First-principles data

rhombohedral Cs2InBiI6 [R-3]
functional: HSE06
volume: 50.3 Å³ per atom

VRh2Ga [P4/mmm]
functional: r²SCAN
volume: 13.5 Å³ per atom

orthorhombic InGa3AlP5 [Imm2]
functional: GGA-PBEsol
volume: 21.2 Å³ per atom

tetragonal Ba4Ru4As3P [I4mm]
functional: r²SCAN
volume: 28.8 Å³ per atom

tetragonal URu2Si2 [I4/mmm]
functional: SevenNet-l3i5 (machine-learned potential)
remark: not the ground state
volume: 16.3 Å³ per atom
experimental value: volume = 16.32 Å³/atom (diffraction)

rhombohedral SmTlSe2 [R-3m]
functional: CHGNet 0.3.0 (machine-learned potential)
volume: 31.3 Å³ per atom

Hg2PoTe [P4/mmm]
functional: PET-MAD-S 1.6 (machine-learned potential)
volume: 29.3 Å³ per atom

rhombohedral Ir4Sb4TeS3 [R3]
functional: GGA-PBEsol
volume: 19.2 Å³ per atom

tetragonal Pd8Al [I4/mmm]
functional: r²SCAN
volume: 14.8 Å³ per atom

triclinic Zn6S2Te3Se [P1]
functional: HSE06
volume: 24.7 Å³ per atom

tetragonal KAgSe [P4/nmm]
functional: MACE-MPA-0+D3(BJ) (machine-learned potential)
volume: 25.0 Å³ per atom
experimental value: volume = 25.84 Å³/atom (diffraction)

BeSe [P-3m1]
functional: PET-OMat-S+D3(BJ) (machine-learned potential)
volume: 17.7 Å³ per atom